First-principles data

At the r²SCAN level, the (100) surface plane of SrPd2Ge2 in I4/mmm (film 4.4 angstroms in thickness) shows a vacuum work function of 3.66 eV.

At the GGA-PBEsol level, the (100) surface plane of Nb2Mo3 in C2/m (film 6.5 angstroms in thickness) shows a vacuum work function of 4.13 eV.

Experiment gives HfN (Fm-3m) a work function of 3.7 eV. At the GGA-PBEsol level, the (001) surface of rock-salt HfN in Fm-3m (13.5 Å film) (remark: doubtful) shows a vacuum work function of 2.37 eV.

According to GGA-PBEsol, the (010) surface plane of NbWSi4 in P21/m (film 6.9 angstroms in thickness) has a vacuum work function of 4.18 eV.

When YSi2 (phase not stated) is measured, the work function is 3.2 eV (thermionic emission). According to GGA-PBE, the (11-20) surface plane of AlB2-type YSi2 (film 4.1 angstroms in thickness) has a vacuum work function of 4.31 eV.

At the GGA-PBE level, a (0001) thin film of Fe3Sn (approx. thickness 8 Å, Si instead of the outermost Sn) shows a vacuum work function of 4.50 eV.

At the GGA-PBEsol level, the (110) surface plane of RhPt in P4/mmm (film 11.6 angstroms in thickness) shows a vacuum work function of 5.51 eV.

According to GGA-PBE, a (110) thin film of NiZn (approx. thickness 8 Å, Mn instead of the outermost Zn) has a vacuum work function of 4.50 eV.

Experiment gives PtSn4 (orthorhombic PtSn4, Ccce) a work function of 4.7 eV (film, (010) face, photoemission secondary electron cut-off). According to r²SCAN, the (110) surface plane of PtSn4 in Ccce (film 8.4 angstroms in thickness) has a vacuum work function of 4.28 eV.

In the lab, Sn (I41/amd) shows a work function of 4.42 eV. At the GGA-PBE level, the (001) surface plane of Sn in Cmce (film 6.5 angstroms in thickness) shows a vacuum work function of 4.12 eV.

According to GGA-PBEsol, the (001) surface plane of ordered NiGe0.5Si0.5 in P21 (film 13.8 angstroms in thickness) has a vacuum work function of 4.59 eV.

At the LDA level, the (110) surface of L10 PtZn in P4/mmm (12.2 Å film) shows a vacuum work function of 4.81 eV.

At the GGA-PBE level, the (11-20) surface plane of TaS in P-6m2 (film 8.2 angstroms in thickness) shows a vacuum work function of 3.97 eV.

According to LDA, the (10-10) surface of ZrS in P63/mmc (8.7 Å film) has a vacuum work function of 3.88 eV.

At the GGA-PBEsol level, a (100) thin film of ordered Hf0.5Ti0.5Si (~7 Å thick, indexed on the ordered crystal's axes, outermost Ti replaced by Nb) shows a vacuum work function of 4.00 eV.

According to GGA-PBE, the (001) surface plane of BaSi in Cmcm (film 10.2 angstroms in thickness) has a vacuum work function of 2.53 eV.